Computed values

GaAlO3 (R-3c) by PBEsol -> theoretical band gap 3.00 eV; vs measured: GaAlO3 (alloy, R-3c): band gap = 6.45 eV (film, XPS energy-loss onset)